First-principles data

According to HSE06+D3(BJ), W2Mo2S7Se (P3m1) (+1.5% biaxial strain in the (0001) plane, other dimensions held) (remark: without LO-TO splitting) has a highest phonon wavenumber at q = 0 (without LO–TO splitting) of 494 cm⁻¹.
According to PBEsol, MgPbHg2S4 (Cm) (on the lattice of MgCdHg2S4) (remark: without LO-TO splitting) has a highest phonon wavenumber at q = 0 (without LO–TO splitting) of 388 cm⁻¹.
At the HISS level, PtAgZn2 (Fm-3m) (remark: without LO-TO splitting) shows a highest phonon wavenumber at q = 0 (without LO–TO splitting) of 173 cm⁻¹.
According to r2SCAN+D3(BJ), YScCu2O4 (P-3m1) (remark: without LO-TO splitting) has a highest phonon wavenumber at q = 0 (without LO–TO splitting) of 746 cm⁻¹.
At the r²SCAN level, InAl2AsSb2 (P3m1) (remark: without LO-TO splitting) shows a highest phonon wavenumber at q = 0 (without LO–TO splitting) of 331 cm⁻¹.
According to PBEsol, GeTa3C3Sn (Amm2) (remark: without LO-TO splitting) has a highest phonon wavenumber at q = 0 (without LO–TO splitting) of 641 cm⁻¹.
According to PBEsol, Sr5MgS6 (C2/m) (-2.4% uniaxial strain along [010]) (remark: without LO-TO splitting) has a highest phonon wavenumber at q = 0 (without LO–TO splitting) of 265 cm⁻¹.
At the PET-OMAD-S (machine-learned potential) level, Cd2Hg2ZnS5 (R3m) (+0.75% biaxial strain in the (0001) plane) (remark: without LO-TO splitting) shows a highest phonon wavenumber at q = 0 (without LO–TO splitting) of 316 cm⁻¹.
According to r²SCAN, HfZrW2V4Ge4 (I4mm) (remark: without LO-TO splitting) has a highest phonon wavenumber at q = 0 (without LO–TO splitting) of 325 cm⁻¹.
According to r²SCAN, K2BaMo2O8 (R-3m) (-1% uniaxial strain along [1-100]) (remark: without LO-TO splitting) has a highest phonon wavenumber at q = 0 (without LO–TO splitting) of 920 cm⁻¹.
At the HSE06 level, ScHfV2P2 (I4mm) (remark: without LO-TO splitting) shows a highest phonon wavenumber at q = 0 (without LO–TO splitting) of 387 cm⁻¹.
According to BLYP+U, aluminum vanadate (F-43m) (-2% biaxial strain in the (001) plane) (remark: without LO-TO splitting) has a highest phonon wavenumber at q = 0 (without LO–TO splitting) of 1013 cm⁻¹.
At the SevenNet-0 (machine-learned potential) level, ZnMoN2 (P6_3/mmc) (remark: without LO-TO splitting) shows a highest phonon wavenumber at q = 0 (without LO–TO splitting) of 802 cm⁻¹.
At the PET-OMat-S (machine-learned potential) level, Mg2Sn3S5 (R-3m) (remark: without LO-TO splitting) shows a highest phonon wavenumber at q = 0 (without LO–TO splitting) of 328 cm⁻¹.
According to PBEsol+D3, CaClI (C2/m) (remark: without LO-TO splitting) has a highest phonon wavenumber at q = 0 (without LO–TO splitting) of 248 cm⁻¹.
According to r²SCAN, Cu2ZnPbSe4 (I-4) (remark: without LO-TO splitting) has a highest phonon wavenumber at q = 0 (without LO–TO splitting) of 200 cm⁻¹.
At the MACE-MPA-0 (machine-learned potential) level, B20 cobalt monosilicide (+1.5% uniaxial strain along [111]) (remark: without LO-TO splitting) shows a highest phonon wavenumber at q = 0 (without LO–TO splitting) of 410 cm⁻¹. When unstrained CoSi (P213) is measured, the highest zone-centre phonon is 420 cm⁻¹ (single crystal, infrared reflectivity).
At the r²SCAN level, cesium hexafluoroarsenate (R-3m) (remark: without LO-TO splitting) shows a highest phonon wavenumber at q = 0 (without LO–TO splitting) of 692 cm⁻¹.
According to r²SCAN, In2GaN3 (Cmc2_1) (remark: without LO-TO splitting) has a highest phonon wavenumber at q = 0 (without LO–TO splitting) of 655 cm⁻¹.
At the PBEsol level, orthorhombic platinum silicide (Pnma) (+2% uniaxial strain along [001]) (remark: without LO-TO splitting) shows a highest phonon wavenumber at q = 0 (without LO–TO splitting) of 401 cm⁻¹.
According to HSE06, K2CoF2Br2 (C2/m) (+1% biaxial strain in the (001) plane) (remark: without LO-TO splitting) has a highest phonon wavenumber at q = 0 (without LO–TO splitting) of 463 cm⁻¹.
According to r²SCAN, VMnSi2 (F-43m) (remark: doubtful; without LO-TO splitting) has a highest phonon wavenumber at q = 0 (without LO–TO splitting) of 338 cm⁻¹.
According to rVV10, Hf3ZrSe8 (P-3m1) (at 4 GPa) (remark: without LO-TO splitting) has a highest phonon wavenumber at q = 0 (without LO–TO splitting) of 261 cm⁻¹.
According to PBEsol, Zr4CdGa (I422) (remark: without LO-TO splitting) has a highest phonon wavenumber at q = 0 (without LO–TO splitting) of 261 cm⁻¹.